First-principles data

Be₃ZnO₄ in Amm2, orthorhombic (uniaxially strained by +1.5% along [010]) was studied in HSE06@PBE, where its theoretical E_gap equals 5.41 eV.

ordered W₀.₇₅Mo₀.₂₅Se₂ in Imm2, orthorhombic (+0.5% (001) biaxial strain) was studied in CHGNet 0.3.0+D3(BJ) (machine-learned potential), where its ΔE vs. the undeformed cell equals 0.296 meV/atom and its mean biaxial stress (tension positive) equals 0.504 GPa.

Experiment gives ZrN (Fm-3m) a bulk modulus of 248 GPa. Within DFT-PBEsol, B1 zirconium mononitride is found to have a B_0 of 271 GPa.

Within DFT-PBE, CaCuOS in Pmmm, orthorhombic (at 4.5 GPa) is found to have an atomic volume of 15.8 Å^3/atom.

AgMgBO₃ in P6₃/mmc, hexagonal was studied in r2SCAN+rVV10, where its formation energy equals -2.17 eV atom⁻¹.

HfGeO4 in P4/nbm was studied in DFT (LDA) (remark: doubtful), where its m_e* equals 0.54 m_e.

Within DFT-PBEsol, HfGeN₂ in P4/mmm, tetragonal is found to have a B_0 of 205 GPa.

In experiments on unstrained MnPS3 (monoclinic, C2/m), the band gap is 3.0 eV. Within PBE0, manganese thiophosphate (MnPS₃) in C2/m, monoclinic (+2% (001) biaxial strain) is found to have a theoretical E_gap of 3.45 eV.

Within MACE-MPA-0 (machine-learned potential), HfMoN₂ in P6̄m2, hexagonal (remark: doubtful: it relaxed to a cell whose proportions differ from the given one's by over 8%) is found to have a formation energy of -0.89 eV atom⁻¹.

Within DFT-PBEsol, PtNi₃GeSi₃ in Pm, monoclinic (at 8 GPa) is found to have an electronic density of states near the Fermi level (within about 0.2 eV) of 0.278 states/eV per atom.

Within DFT-PBE, Pd₂InSb in P4/mmm, tetragonal (remark: doubtful) is found to have an electronic density of states near the Fermi level (within about 0.2 eV) of 0.442 states/eV per atom.

Within DFT-PBEsol, a 2D form of stannous bromide (SnBr₂) (remark: without LO-TO splitting) is found to have a highest-frequency Γ mode without LO–TO splitting of 167 cm⁻¹.